r2SCAN predicts that VPdIr2Pt2 in C2/m, monoclinic (1 + 1 superlattice) has a volume per atom of 14.4 Å3/atom. AM05 predicts that Nb5Mn in Cmmm, orthorhombic has a calculated energy gap of 0.00 eV. r2SCAN predicts that NbPtSi in Pnma has a volume per atom of 15.2 Å3/atom. Experimentally, it has a volume of 15.00 Å³/atom (diffraction). OFR2 gives Pd4CoNi in P4/nmm, tetragonal a DOS within ~0.4 eV of E_F of 1.098 states/eV per atom, a spin polarization around the Fermi energy of -58.78 % and a max. atomic spin moment m_s of 2.058 μ_B. PBEsol gives TaMn2B in Cmcm, orthorhombic a lattice parameter a of 2.947 angstrom, a cell length b of 8.780 angstrom, a unit cell dimension c of 6.634 angstrom, a density ρ of 11.67 g/cm^3, an average nearest-neighbour interatomic distance of 2.169 angstrom and a mean interatomic distance between tantalum and its 15 nearest neighbouring atoms of 2.677 angstrom. PBEsol gives Au2In3 in P-3m1, trigonal an E_f of -0.18 eV atom⁻¹. PBEsol+DMFT gives MoWSiGe3 in Amm2, orthorhombic (1 + 1 superlattice) a long-time d-shell moment in the paramagnet (maximum over sites) of 0.041 μ_B, a largest instantaneous d-shell magnetic moment of 1.695 μ_B and a quasiparticle mass enhancement factor m*/m_b of 1.036. PBEsol predicts that LiTaO2 in P6_3/mmc, hexagonal has a bulk modulus B of 173 GPa. PBEsol+DMFT gives face-centered cubic nickel a long-time d-shell moment in the paramagnet (maximum over sites) of 0.311 μ_B, a largest instantaneous d-shell magnetic moment of 1.039 μ_B and a quasiparticle mass enhancement factor m*/m_b of 2.225. MACE-MPA-0 (machine-learned potential) predicts that Ba2Sr3Pt in Immm has a VRH shear modulus G of 8.49 GPa, an aggregate Young's modulus Y (VRH) of 21.43 GPa, a frequency of the highest optical mode at Γ in the computed cell of 136.6 cm⁻¹, a Hill-averaged Poisson ratio of 0.261, a polycrystalline longitudinal elastic wave velocity v_l of 2.540 km s⁻¹ and a transverse elastic wave velocity in the polycrystal of 1.444 km s⁻¹. PBEsol predicts that TaCoIr in Pmma (2 + 2 superlattice) has a DOS within ~0.4 eV of E_F of 0.632 states/eV per atom. PBEsol gives Dy2VAsO8 in I-4m2, tetragonal (1 + 1 superlattice) a volume per atom of 13.2 Å3/atom.